DFT results

| crystal | space group | case | theory | computed bandgap [eV] | experiment |
|---|---|---|---|---|---|
| zinc-blende ZnSe | F-43m | +1% biaxial strain in the (111) plane | GW (G₀W₀@PBE) | 1.97 | unstrained ZnSe (F-43m): band gap = 2.6 eV (300 K) |
| WMoS4 | Pmma | at 2 GPa | HSE | 1.19 | WMoS4 (alloy, P63/mmc) at ambient pressure: band gap = 1.4 eV (photoluminescence at ambient conditions) |
| Mg2ZnO3 | P-3m1, trigonal | +1% biaxial strain in the (0001) plane | GW (G₀W₀@PBEsol) | 5.09 | - |
| ScAlN2 | P4/mmm | - | HSE | 1.84 | - |
| ordered SnS0.5Te0.25Se0.25 | Pm, monoclinic | - | HSE | 0.84 | - |
| disodium oxide | P63/mmc, hexagonal | - | r²SCAN | 2.51 | - |
| wurtzite aluminum antimonide | - | - | GGA-PBEsol | 0.97 | AlSb (zincblende, F-43m): band gap = 1.6 eV (0 K) |
| ordered Hf0.5Ti0.5Se3 | - | nanosheet | GGA-PBEsol | 0.00 | - |
| ordered PbTe0.5S0.5 | R-3m, rhombohedral | +1.5% biaxial strain in the (0001) plane | GW (G₀W₀@PBE) | 0.89 | - |
| CoIr2Si6 | Immm | - | LDA | 0.00 | - |
| HfSnO4 | Cmmm, orthorhombic | +2% biaxial strain in the (001) plane | HSE06@PBE | 3.99 | - |
| ordered W0.75Mo0.25 | R-3m, rhombohedral | - | LDA (VWN) | 0.00 | - |